Computed values

Calculations on hexagonal In6Co2Mn3Rb (space group P6/mmm, No. 191) with r²SCAN yield a total magnetic moment per atom of 0.00 μB/atom.

Calculations on cubic IrMn6Ge (space group Fm-3m, No. 225) with r²SCAN (remark: the magnetic order is undecided) yield a maximum local magnetic moment of 3.80 Bohr magnetons, a net magnetization of 0.69 T, a magnitude of the spin polarization at the Fermi level of 17 % and an energy by which FM order is favored over the best competing order of -165 meV per magnetic atom.

Calculations on tetragonal GaPt4FeMn2 (space group I4/mmm, No. 139) (transition: Néel) with PBE force theorem yield a θCW (magnetic force theorem) of -452 K, a force-theorem magnon bandwidth of 154 meV and a speed of spin waves within the force-theorem approach of 46.3 km s⁻¹.

With r²SCAN, we obtain for orthorhombic Ni4LaLiSi3 (space group Cmcm, No. 63) a mass density of 6.01 g/cm³, an energy relative to competing phases of 13 meV/atom, an E_coh per atom of 4.87 eV atom⁻¹ and a DOS(EF) of 0.54 per eV per atom.

Calculations on Cs2MgH4 (space group Pnma) (start: HSE06) with derived from G0W0@HSE06 yield a G₀W₀ quasiparticle gap opening relative to HSE06 of 1.82 eV.

With r²SCAN, we obtain for AcSbTe (space group P4/nmm) a mean atomic volume of 34.3 Å^3/atom.

With PBE, we obtain for tetragonal CuLaOS (space group P4/nmm, No. 129) a mean atomic volume of 17.1 Å^3/atom. Measurements on it find a volume of 17.00 Å³/atom (diffraction).

Calculations on tetragonal RuCsP (space group P4/nmm, No. 129) with r2SCAN+rVV10 yield a total magnetic moment per atom of 0.04 μB/atom.

Calculations on tetragonal Mg8O8S3 (space group P-4, No. 81) with r2SCAN+rVV10 yield a mean atomic volume of 11.6 Å^3/atom.

With r²SCAN, we obtain for orthorhombic Li3MoO6 (space group Cmc2_1, No. 36) a total magnetic moment per atom of 0.00 μB/atom.

Calculations on Mn2CrCl6 (space group C2/m) with r2SCAN+U (remark: the magnetic order is undecided) yield a maximum local magnetic moment of 4.46 Bohr magnetons, a net magnetization of 0.00 T and an energy by which FM order is favored over the best competing order of -1 meV per magnetic atom.

With HSE06, we obtain for trigonal ZnLiNaO2 (space group P3m1, No. 156) a theoretical band gap Eg of 3.45 eV.

Calculations on A15 V3Sn (space group Pm-3n) (no spin) with r²SCAN yield a mass density of 7.50 g/cm³, an E_coh per atom of 4.42 eV atom⁻¹ and a DOS(EF) of 1.425 per eV per atom.

With r²SCAN, we obtain for cubic In2MgS4 (space group Fd-3m, No. 227) (without spin polarization) a formation energy of -1.05 eV atom⁻¹.

With r2SCAN+rVV10, we obtain for orthorhombic CuRb2Br2Cl2 (space group Cmce, No. 64) a mean atomic volume of 29.4 Å^3/atom. When it is measured, the volume is 30.52 Å³/atom (diffraction).

Calculations on monoclinic AgBS3 (space group P2_1/c, No. 14) with DD-r2SCANH with spin-orbit coupling yield an offset of the lowest direct gap above the band gap computed with DD-r²SCANH of 0.12 eV.